First-principles data

manganese oxide (MnO) in P6̄2m, #189
functional: SOGGA11
density of states within about 0.4 eV of the Fermi level: 0.581 states/eV per atom
largest spin moment on one atom: 4.350 μB
observed: MnO (Fm-3m): ordered moment = 4.79 μB (for Mn)

Mg-Pd-Zn-Ga compound MgPd₄Zn₂Ga in P4/mmm, #123, neutral Pd vacancy defect, 32-atom cell
functional: AM05
density of states within about 0.4 eV of the Fermi level: 0.328 states/eV per atom

Y-Ag compound Y₂Ag in P6̄2m, #189
functional: r2SCAN
density of states within about 0.4 eV of the Fermi level: 0.796 states/eV per atom

Ti₅Nb₃C₂N₆ in Pm, #6, Nb-site Hf (next to 1 C and 5 N), 1 in 6
functional: r2SCAN
density of states within about 0.4 eV of the Fermi level: 0.379 states/eV per atom

strontium palladium tin antimonide (Sr₂Pd₄SnSb₃) in P4̄m2, #115, neutral Sb vacancy defect (4-fold site), 30-atom cell
functional: r2SCAN+SOC
density of states within about 0.4 eV of the Fermi level: 0.487 states/eV per atom

Ti-Cu compound Ti₃Cu₄ in I4/mmm, #139
functional: HSE06
density of states within about 0.4 eV of the Fermi level: 0.309 states/eV per atom
spin polarisation near the Fermi level: -6.02 %
largest spin moment on one atom: 0.514 μB
observed: ordered moment = 0.17 μB (single crystal, for Ti, 5 K, single-crystal neutron diffraction)

Nb2CSSe, neutral Nb vacancy (6-fold site) in a sheet, 35-atom cell
functional: HSE06
density of states within about 0.4 eV of the Fermi level: 0.216 states/eV per atom

MoP2 in Cmc21, As substituting for Mo, 12.5% As
functional: N12
density of states within about 0.4 eV of the Fermi level: 0.231 states/eV per atom